Calculated properties

Crystal  Space group  System  observed  Method  Remark  Result
Fe3Co  Cmmm  +3% uniaxial strain along [010]  unstrained Fe3Co (phase not stated): saturation moment per atom = 2.5 μB (approximate peak value of Fe-Co alloys near this composition)  LDA  -  magnetization M 2.31 μB/atom
tetragonal perovskite BaTiO3  -  -  highest zone-centre phonon = 515 cm⁻¹ (single crystal, Raman)  PBEsol  without LO-TO splitting  highest-frequency Γ mode without LO–TO splitting 519 cm-1
CaSrSn2O6  P4/mmm  on the lattice of CaSrTi2O6  -  LAK  -  calculated minimum direct band gap 5.356 eV
La2RuAlO6  R-3  -  -  LDA (VWN)  -  calculated band gap E_g 0.00 eV
Al2PAs  R-3m  +2% biaxial strain in the (0001) plane, other dimensions held  -  PBE  -  DOS within ~0.2 eV of E_F 0.373 states/eV per atom; ⟨v_F⟩ 6.716 10⁵ m/s; strain-induced change in total energy 8.725 meV/atom; average in-plane normal stress (+ tensile, − compressive) 3.778 GPa
Sr2RuZrO6  P4/mmm  at 8 GPa  -  MACE-MPA-0 (machine-learned potential)  -  average volume per atom 13.2 Å³ per atom
Pb2HfTiO6  P4mm  +0.75% biaxial strain in the (100) plane  -  PBE  doubtful  electron effective mass 0.62 m_e
CdZnS2  P3m1  -  -  AM05  -  average volume per atom 22.5 Å³ per atom
RbScRu2O6  I-42m  -  -  PBEsol  -  calculated band gap E_g 0.00 eV
beta-FeB  Pnma  spins alternating (010) planes  FeB (Pnma): density = 6.75 g/cm³  PBE  -  calculated density 6.893 g/cm3; average nearest-neighbor distance ⟨d_NN⟩ 1.968 Å
Mg8S4Se3Te  P3m1  -  -  GLLB-SC  -  electron effective mass 0.29 m_e
YTaIBr7  P1  -  -  r²SCANh  -  calculated minimum direct band gap 2.190 eV
CdTe  P6_3/mmc  -  CdTe (F-43m): volume = 34.01 Å³/atom (diffraction)  PET-OMat-S (machine-learned potential)  -  average volume per atom 29.3 Å³ per atom
In2PAs  P-4m2  -  -  GFN1-xTB (tight binding)  -  average volume per atom 27.2 Å³ per atom
Fe3Co2Ni  P4/mmm  -  -  RPBE  -  calculated band gap E_g 0.00 eV
Sc2GaAlN4  Imm2  -  -  PBEsol  -  average volume per atom 10.2 Å³ per atom
HfNbO4  R-3m  -  -  r²SCAN  doubtful: it includes the strain energy of another functional's geometry  heat of formation -3.12 eV per atom
SnSi5C4Ge2  P3m1  +1.2% uniaxial strain along [1-100]  -  LDA  -  DOS within ~0.4 eV of E_F 0.157 states/eV per atom
Sn2HfGeN4  Cm  +2.25% uniaxial strain along [100]  -  PBE  -  direction-averaged hole mass m_h (harmonic mean) 0.598 m_e; strain-induced change in total energy 3.335 meV/atom; uniaxial tensile stress (negative in compression) 3.117 GPa
MnFe2Al  I4/mmm  at 12 GPa  -  PET-OMat-S (machine-learned potential)  -  average volume per atom 10.9 Å³ per atom
Ge2SbGaTe5  P3m1  -0.8% biaxial strain in the (0001) plane  -  rev-vdW-DF2  -  strain perpendicular to the (0001) plane 0.897 %
In3Ga2Sb5  R3m  -3% biaxial strain in the (0001) plane  -  MACE-MPA-0 (machine-learned potential)  -  average volume per atom 32.2 Å³ per atom
PbGe3  C2/m  -  -  PBE  -  DOS within ~0.2 eV of E_F 0.151 states/eV per atom; Hill-averaged shear modulus G_H 24.46 GPa; modulus of elasticity (Hill average) 62.03 GPa; Voigt-Reuss-Hill Poisson ratio ν_VRH 0.268; speed of sound (longitudinal, polycrystalline) 3.540 km/s; shear sound speed (polycrystalline) 1.993 km/s
Ba2ZrHfO6  P4/mmm  -  -  SevenNet-l3i5 (machine-learned potential)  -  average volume per atom 15.1 Å³ per atom